Computed values

formula; symmetry; case; experimental value; method; remark; result
SnMo₃Se₂Te₆; #8; -; -; r²SCAN+rVV10; -; N(E) within ~0.4 eV of EF 0.304 states/eV per atom
CuAlI₄; -; ultrathin sheet, +0.5% biaxial strain in its plane; -; PW91; -; calculated minimum direct band gap 0.809 eV
TiPtSi; #62; -2.4% biaxial strain in the (100) plane; -; DFT (r2SCAN); -; "E_strain 21.15 meV/atom; average of the two in-plane principal stresses (tension taken as positive) -9.637 GPa"
ThMoB4; Cmmm; -; volume 11.35 Å³/atom (diffraction); DFT (r2SCAN); -; average volume per atom 11 Å³/atom
SnO2; P42/mnm; on the lattice of WO2; -; DFT (PBE); -; "mean nearest-neighbour (NN) spacing 1.979 Å; average nearest-neighbor distance at the 6-coordinate Sn site 2.015 Å"
MnFePtNi9; P4mm; -; -; DFT (PBE); -; "lattice parameter a 3.593 Å; cell length c 10.77 Å; theoretical density 9.960 g/cm3; mean nearest-neighbour (NN) spacing 2.512 Å; minimum distance from Mn to its nearest neighbors 2.527 Å; maximum first-shell bond length around manganese 2.540 Å"
Mn15Fe8B6; Fm-3m; -; -; DFT (PBE); -; lattice parameter a 10.49 Å
Ta2VMn; P2/m; -1% biaxial strain in the (001) plane; -; DFT (LDA); -; "N(E) within ~0.2 eV of EF 0.903 states/eV per atom; average band velocity magnitude at EF 4.021 10⁵ m/s; E_strain 2.914 meV/atom; average of the two in-plane principal stresses (tension taken as positive) -2.981 GPa"
tetragonal Mn₃Ga; -; -; -; DFT (PBEsol); -; average volume per atom 12 Å³/atom
In₂S₂Te; #109; -; -; DFT (PBEsol); -; formation energy per atom -0.5 eV/atom
orthorhombic PtSi; -; -1.5% biaxial strain in the (001) plane; -; DFT (PBE); -; "maximum first-shell bond length around silicon 2.846 Å; out-of-plane strain normal to (001) 1.468 %"
Sc2GaAlO6; R3; at 10 GPa; -; DFT (PBEsol); doubtful; direction-averaged hole mass mh (harmonic mean) 1.108 m₀
Zn₅Se₃Te₂; #44; +1% uniaxial strain along [001]; -; PBE+D3(BJ); -; average electron effective mass 0.09 m₀
GaSb₄As₅; #8; -; -; optB88-vdW; -; direction-averaged hole mass mh (harmonic mean) 0.376 m₀
Pb₃GeSn₂; #44; -; -; MS2; -; average volume per atom 36 Å³/atom
tetragonal perovskite PbTiO₃; -; -1.5% uniaxial strain along [001]; unstrained PbTiO3 (P4mm): static permittivity 200 (ceramic, approximate); DFT (PBE); -; static k value 35